crystal  space group  system  experiment  functional  remark  result
Cs3NbO8  I-42m, #121  -  -  r2SCAN  doubtful  hole effective mass (harmonic mean over directions) 5.193 mₑ
Ga2AlPAs2  I-4m2, #119  -  -  r2SCAN+D3(BJ)  -  hole effective mass (harmonic mean over directions) 0.210 mₑ
YSc2In2N5  Cm, #8  (001) biaxial strain, ε∥ = +2%, ε⊥ = 0  -  r2SCAN+rVV10  -  hole effective mass (harmonic mean over directions) 0.742 mₑ
Ga2Se3  P6122, #178  1.5 GPa  -  PBEsol  -  hole effective mass (harmonic mean over directions) 0.525 mₑ
HfZr2TiO8  Pm  -  -  PBE  -  hole effective mass (harmonic mean over directions) 2.991 mₑ
WMoS3Se  P3m1  -  -  PBE+D3(BJ)  -  hole effective mass (harmonic mean over directions) 0.730 mₑ
ordered Sn0.1Si0.4Ge0.5  Cm, #8  -  -  LDA  -  hole effective mass (harmonic mean over directions) 0.141 mₑ
CO2  C2/c, #15  -  -  PBEsol  doubtful  hole effective mass (harmonic mean over directions) 1.873 mₑ
AlB3N4  Imm2, #44  1 GPa  -  r2SCAN  doubtful  hole effective mass (harmonic mean over directions) 1.133 mₑ
Tl3SbS3  R3m, #160  -  hole mass 0.196 m_e (light holes, 10 K, from exciton line shapes in wavelength-modulated reflection)  LDA  doubtful  hole effective mass (harmonic mean over directions) 0.479 mₑ
wurtzite AlSb  -  -  AlSb (F-43m): hole mass 0.4 m_e (mean value), shear modulus 33 GPa (polycrystal, 298 K); AlSb (zincblende, F-43m): Young's modulus 79.4 GPa (isotropic polycrystal average)  PBE  -  hole effective mass (harmonic mean over directions) 0.195 mₑ; GH 28.18 GPa; Young's modulus E in the Hill approximation 71.05 GPa; elastic constant C11 91.00 GPa; elastic constant C12 33.14 GPa
AlN  -  -0.5% isotropic strain within the (10-10) plane  -  revPBE+D3(BJ)  -  hole effective mass (harmonic mean over directions) 0.684 mₑ; E_strained − E_unstrained 0.646 meV/atom; mean in-plane normal stress in the tension-positive convention -2.047 GPa